First-principles data

Q: What does B3LYP give for BiCuOSe (P4/nmm, No. 129)?
A: The calculated smallest direct band-gap energy E_g,dir is 1.38 eV.

Q: What does BLYP give for zinc blende CuCl?
A: The effective isotropic shear modulus μ is 12.0 GPa, the Young's modulus of a randomly oriented polycrystal is 32.7 GPa, the isotropic Poisson's ratio is 0.363, the C11 is 48.7 GPa, the C12 is 35.3 GPa and the C13 is 35.3 GPa.
As measured, it has a shear modulus of 8.9 GPa, a Young's modulus of 24.8 GPa, a Poisson's ratio of 0.396 (zincblende, Hill average from single-crystal stiffnesses, ultrasonic pulse), a C11 of 45.4 GPa (cubic, single crystal, 298 K) and a C12 of 36.2 GPa (sphalerite, 300 K).

Q: What does AM05 give for rhombohedral Sb2Te3 (R-3m, No. 166) (remark: without LO-TO splitting)?
A: The highest Γ-point phonon frequency is 171 cm^-1.
Measurements on Sb2Te3 (R-3m) find a highest zone-centre phonon of 165 cm⁻¹ (rhombohedral, Raman spectroscopy).

Q: What does RPBE give for AlOCl (Pmmn, No. 59) (remark: it relaxed far from the starting structure)?
A: The a is 3.198 Å, the b is 3.697 Å and the lattice parameter c is 9.386 Å.
As measured, it has a = 3.61, b = 3.62, c = 7.67 Å (diffraction, on the paper's own axes).

Q: What does AM05 give for perovskite KZnF3 (Pm-3m)?
A: The volume per atom is 13.6 Å³/atom.
When it is measured, the volume is 13.29 Å³/atom (diffraction).

Q: What does r²SCAN give for Nb3Au (Pm-3n, No. 223)?
A: The longitudinal acoustic velocity (v_L) is 5.04 km/s, the transverse sound speed c_T is 2.48 km/s and the Debye temperature is 311 K.
As measured, Nb3Au (Pm-3n) has a Debye temperature of 280 K (A15, calorimetric).

Task: estimate the optB88-vdW result for USi3 (Pm-3m, No. 221).
Answer: volume per atom 16.7 Å³/atom
In experiments on it, the volume is 16.44 Å³/atom (diffraction).

Q: What does vdW-DF2 give for rock salt EuO?
A: The magnetic moment is 3.48 μB/atom.
As measured, it has a saturation moment per atom of 3.4 μB (ground state).

Q: What does PBE+D3 give for hexagonal close-packed Os?
A: The effective isotropic shear modulus μ is 278 GPa, the Young's modulus of a randomly oriented polycrystal is 685 GPa, the isotropic Poisson's ratio is 0.229, the C11 is 778 GPa, the C12 is 233 GPa and the C13 is 226 GPa.
Experimentally, Os (P63/mmc) has a shear modulus of 275.2 GPa (single crystal, Hill average of measured single-crystal constants), a Young's modulus of 620 GPa (hexagonal, 298 K), a Poisson's ratio of 0.25 (hcp, 298 K, annealed), a C11 of 749.5 GPa (single crystal, 300 K), a C12 of 229.9 GPa (single crystal, 300 K) and a C13 of 217.8 GPa (single crystal, 300 K).

Task: estimate the LDA result for MgCu2-type CeAl2.
Answer: a 7.800 Å
As measured, it has a = 8.059 Å (Cu2Mg type).

Q: What does OFR2 give for B1 CeN?
A: The E_form is -1.65 eV per atom.
Measurements on it find a formation enthalpy of -78.2 kcal/mol (298 K).

Task: estimate the SCAN result for beta-PbF2.
Answer: zone-centre transverse optical phonon frequency 115 cm^-1
Experimentally, it has a zone-centre TO phonon of 102 cm⁻¹ (fluorite, infrared-active F1u mode).

Task: estimate the r²SCAN0 result for anglesite (PbSO4).
Answer: volume per atom 13.2 Å³/atom

Q: What does revTPSS give for A15 V3Ge (Pm-3n, No. 223)?
A: The a is 4.714 Å.
As measured, it has a = 4.769 Å (beta-W type (A15), X-ray diffraction).

Q: What does LDA give for MgGa2S4 (C2/c, No. 15)?
A: The static dielectric constant ε_0 is 10.1.

Q: What does r²SCAN+D4 give for szomolnokite (FeSO4·H2O)?
A: The spin moment per Fe atom is 3.41 μB.

Q: What does HSE06+D3 give for InSb2S4Cl (C2/m, No. 12)?
A: The calculated smallest direct band-gap energy E_g,dir is 2.22 eV.
In experiments on it, the band gap is 1.8 eV (UV-vis diffuse reflectance).

Q: What does LAK give for Heusler Ni2ZrAl (remark: in its own antiferromagnetic order)?
A: The magnetic moment is 0.00 μB/atom.

Task: estimate the r²SCAN+D4 result for perovskite EuMnO3.
Answer: E_form -2.81 eV per atom

Task: estimate the vdW-DF-cx result for monoclinic W18O49.
Answer: magnetic moment 0.00 μB/atom

Task: estimate the B3LYP result for rock salt SrO.
Answer: static dielectric constant ε_0 17.9
In experiments on it, the static permittivity is 13.3 (cubic).

Q: What does r²SCAN+rVV10 give for NaBa4Sb3O12 (Im-3m, No. 229)?
A: The cohesive energy is 5.08 eV per atom.

Task: estimate the r²SCAN-L result for hexagonal Na3Sb.
Answer: E_form -0.55 eV per atom
Measurements on it find a formation enthalpy of -200 kJ/mol (298 K, thermochemical tables).

Q: What does AM05 give for Na2O2 (P-62m, No. 189)?
A: The a is 6.245 Å and the lattice parameter c is 4.480 Å.
As measured, it has a = 6.22, c = 4.47 Å.

Task: estimate the rev-vdW-DF2 result for phenakite (Be2SiO4).
Answer: B_0 180 GPa
Experiment gives it a bulk modulus of 212.8 GPa (phenacite, single crystal, 298 K, adiabatic).

Q: What does LAK give for Li4GeS4 (Pnma)?
A: The calculated energy gap is 3.21 eV.
When it is measured, the band gap is 4.13 eV (orthorhombic).

Task: estimate the r²SCAN0 result for C14 YOs2 (P63/mmc).
Answer: E_form -0.30 eV per atom
When it is measured, the formation enthalpy is -74.4 kJ/mol (powder, direct synthesis calorimetry at 1473 K).

Task: estimate the AM05 result for MgAl2O4 spinel (Fd-3m).
Answer: volume per atom 9.5 Å³/atom
Experimentally, it has a volume of 9.87 Å³/atom (diffraction).

Task: estimate the LAK result for Ba3ThSe7 (Imm2, No. 44).
Answer: a 5.928 Å, b 12.738 Å and lattice parameter c 9.737 Å

Task: estimate the r²SCAN result for Ti3GeC2 (P63/mmc).
Answer: E_form -0.95 eV per atom

Task: estimate the rev-vdW-DF2 result for cubic SiP2O7 (Pa-3, No. 205).
Answer: a 7.686 Å
In experiments on it, a = 7.48 Å (K6_1 type).

Q: What does r²SCAN give for Fe2B2O5 (P-1, No. 2)?
A: The spin moment per Fe atom is 3.38 μB.